Computed values

zinc-blende ZnTe by r²SCAN -> direction-averaged lattice contribution to the thermal conductivity at 300 K 20.39 W m-1 K-1, mean phonon thermal conductivity κ$_{ph}$ at 300 K, excluding phonon-isotope scattering 21.37 W m-1 K-1; vs experiment: thermal conductivity = 18 W/(m K) (300 K)
Cs2Na2SeTe [P4mm] by r²SCAN -> cell volume per atom 37.1 Å^3/atom
Y$_{3}$As$_{2}$ [R$\bar{3}$m] by r²SCAN+D3(BJ)+SOC -> formation energy per atom -1.39 eV per atom
AuFeO$_{2}$ [R$\bar{3}$m] by SevenNet-0 (machine-learned potential) (remark: without LO-TO splitting) -> maximum zone-center phonon frequency (no LO-TO splitting) 468 cm^-1